DFT results

MACE-MPA-0 (machine-learned potential) gives Al3 B1 N6 Sc2 (P3m1, #156) (remark: without LO-TO splitting) a top zone-centre optical mode of 1002 1/cm. DFT (PBEsol) predicts that La2 Si3 Y2 (P6̄m2, #187) has an electronic density of states near the Fermi level (within about 0.2 eV) of 0.983 states/eV per atom. DFT (PBE) gives cubic perovskite CsSnF₃ a mean atomic volume of 22.5 Å^3/atom. Measurements on CsSnF3 (P21/c) find a volume of 22.72 Å³/atom (296 K, diffraction). MACE-MPA-0+D3(BJ) (machine-learned potential) gives O3 Y2 (P6/mmm, #191) (started as P-62m) a total-energy difference E − E_P3̄m1 of 210.9 meV atom⁻¹. GFN1-xTB (tight binding) gives Ge1 Si2 Sn1 (P3m1, #156) (+1.5% biaxial strain in the (0001) plane) an E_strain of 4.188 meV atom⁻¹ and a mean in-plane normal stress in the tension-positive convention of 1.772 GPa. TPSS gives Al1 Fe1 La2 O6 (Fm3̄m, #225) (remark: not the ground state) an electronic density of states near the Fermi level (within about 0.2 eV) of 0.717 states/eV per atom, a spin polarization near the Fermi level of -24.78 % and a maximum local spin moment of 2.862 μB. revPBE gives Au1 Ga1 V2 (P4/mmm, #123) (remark: doubtful) a ΔH_f of -0.08 eV/atom. PET-OMat-S (machine-learned potential) gives As1 Ti1 (P6₃/mmc, #194) (-1% biaxial strain in the (0001) plane) an E_strain of 1.764 meV atom⁻¹ and a mean in-plane normal stress in the tension-positive convention of -1.633 GPa. DFT (PBE) predicts that WO3 (Pm-3m) has a polycrystalline transverse sound velocity of 4.311 km s⁻¹ and a θ_D from the mean sound velocity of 595.2 K. Measurements on WO3 (phase not stated) find a Debye temperature of 380 K (1 to 55 K, calorimetric, heat capacity). DFT (PBEsol) gives Si8 V1 W3 (C2/m, #12) a ΔH_f of -0.47 eV/atom. DFT (PBEsol) predicts that Ba1 O6 Sr1 Ti2 (Pmm2, #25) (at 9 GPa) has a calculated VBM–CBM gap of 1.88 eV. As measured, Ba0.5Sr0.5TiO3 (alloy, Pm-3m) has an optical gap of 3.05 eV (film, spin-coated at 5500 rpm on Si, annealed at 850 C, Tauc plot from reflectance). DFT-LDA predicts that Co1 Te2 (P3̄m1, #164) (remark: doubtful: it includes the strain energy of another functional's geometry) has a total-energy difference E − E_Pnnm of -12.04 meV atom⁻¹.